Calculations on TlBr (No. 160) with r²SCAN+rVV10 yield an average volume per atom of 38.9 A^3/atom. Experimentally, TlBr (Pm-3m) has a volume of 31.52 Å³/atom (diffraction).
Calculations on PbRaF₄ (No. 129) with r²SCAN+rVV10 yield a ρ of 7.96 g/cm3, a ΔE vs. competing phases of 6 meV/atom and a cohesive energy of the solid of 4.73 eV per atom.
With r²SCAN+rVV10, we obtain for orthorhombic HgO a calculated direct gap E_g^dir of 1.87 eV.
With PBE, we obtain for TlKSe₂ (No. 140) a ρ of 5.37 g/cm3, a ΔE vs. competing phases of -1 meV/atom and a cohesive energy of the solid of 2.68 eV per atom.